Computed values

AuSe in C2/m / RPBE (remark: it relaxed far from the starting structure) / formation energy from the elements -0.17 eV per atom; vs observed: formation enthalpy -7.9 kJ/mol (monoclinic, 298 K)
PtHg2 in P4/mmm / OFR2 / formation energy from the elements -0.11 eV per atom; vs observed: formation enthalpy -44.4 kJ/mol (quoted)
CdI2-type VCl2 in P-3m1 / BEEF-vdW (remark: in its own antiferromagnetic order) / net magnetization 0.00 μB/atom
BaZnF₄ in Cmc2₁ / RPBE / computed E_g (direct) 4.78 eV
LiCaAlF6 in P-31c / r2SCAN+D4 / incompressibility 76 GPa
EuZnGeS₄ in Fddd / PBE / spin moment at the Eu site 6.75 μ_B
α-Ti₃SiC₂ / SCAN / lattice parameter a 3.060 Å / cell length c 17.654 Å; vs observed: a = 3.07, c = 17.67 Å
LiTi₂O₄ spinel / PBE / V/N 10.8 A^3/atom; vs observed: volume 10.55 Å³/atom (diffraction)
NaCeP₂Se₆ in P2₁/c / MS2 / V/N 25.8 A^3/atom; vs observed: volume 25.52 Å³/atom (293 K, diffraction)
olivine Tm₂ZnS₄ / HSEsol (remark: 4f levels left out) / computed E_g (direct) 3.22 eV; vs observed: band gap 3.6 eV (olivine type)
alpha-CdSO₄ / r2SCAN+rVV10 / V/N 12.0 A^3/atom; vs observed: volume 12.12 Å³/atom (diffraction)
Tb3Fe5O12 in Ia-3d / vdW-DF-cx / V/N 11.7 A^3/atom; vs observed: volume 12.02 Å³/atom (diffraction)
SrO₂ in I4/mmm / PBE0 / lattice parameter a 3.537 Å / cell length c 6.688 Å; vs observed: a = 3.567, c = 6.616 Å (tetragonal CaC2 type)
coulsonite (FeV₂O₄) / r2SCAN+rVV10 / polycrystalline shear modulus G 65.8 GPa / isotropic Young's modulus 179 GPa / aggregate Poisson's ratio 0.356 / elastic modulus C11 288 GPa / elastic modulus C12 167 GPa / elastic modulus C13 167 GPa
PbFeO(BO₃) in Pnma / optB88-vdW / formation energy from the elements -1.85 eV per atom
calomel (HgCl) / r2SCAN+rVV10 / formation energy from the elements -0.74 eV per atom; vs observed: formation enthalpy -63.32 kcal/mol for Hg2Cl2, or -0.6865 eV/atom (298.15 K)
Li₂In₂GeSe₆ in Cc / AM05 / lattice parameter a 12.793 Å / lattice parameter b 7.553 Å / cell length c 12.731 Å / angle between the a and c axes 109.83 °; vs observed: a = 12.723, b = 7.453, c = 12.67 Å (single crystal, 296 K, single-crystal diffraction, on the paper's own axes)
YAl2 in Fd-3m / RPBE / formation energy from the elements -0.53 eV per atom; vs observed: formation enthalpy -160 kJ/mol, or -0.554 eV per atom (give or take 0.026, at 298 K, by high-temperature Calvet calorimetry)
α-WC / vdW-DF-cx / V/N 10.4 A^3/atom; vs observed: volume 10.38 Å³/atom (300 K, diffraction)
CaCu5-type LaNi5 in P6/mmm / HSE06 / spin moment at the Ni site 0.91 μ_B
α-NiS in P63/mmc / optB88-vdW / incompressibility 136 GPa; vs observed: bulk modulus 156 GPa (NiAs type, isothermal, powder XRD)
chalcopyrite CdSiAs₂, single point on the r2SCAN geometry / G0W0@r2SCAN, plus r2SCAN's shift by spin-orbit coupling / computed E_g (direct) 1.45 eV; vs observed: band gap 1.6 eV
α-WB / r2SCAN0 / elastic modulus C33 690 GPa / elastic modulus C44 268 GPa / elastic modulus C66 297 GPa
GaMo4S8 in F-43m / r2SCAN+D3 / lattice parameter a 9.731 Å; vs observed: a = 9.74 Å (diffraction)
tetragonal Mn2Sb in P4/nmm / LDA / formation energy from the elements 0.14 eV per atom; vs observed: formation enthalpy -27.6 kJ/mol (powder, 298 K, high-temperature direct synthesis calorimetry)
Ba₂SmInSe₅ in Cmc2₁ / PBE+D3 / formation energy from the elements -1.67 eV per atom
BiTeCl in P6₃mc, cell and ions relaxed in r2SCAN+rVV10 / HISS / computed band gap 2.02 eV; vs observed: band gap 0.77 eV (an absorption edge that doping may raise slightly, at 5 K, by infrared transmission, on thin flakes)
1T-NiTe₂ in P3̄m1 / B3LYP / formation energy from the elements -0.17 eV per atom; vs observed: formation enthalpy -21 kcal/mol (298 K)
InBr₃ in C2/m / HSEsol / formation energy from the elements -0.97 eV per atom; vs observed: formation enthalpy -428.9 kJ/mol, or -1.111 eV/atom (298.15 K)
K₂CuNbS₄ in Fddd / PBE+D3 / formation energy from the elements -1.06 eV per atom
clinopyroxene CaMgSi₂O₆ / MS2 / incompressibility 115 GPa; vs observed: bulk modulus 108 GPa (diopside)
Lu₅In₃ in P6₃/mcm / PBE+D3 / lattice parameter a 8.790 Å / cell length c 6.272 Å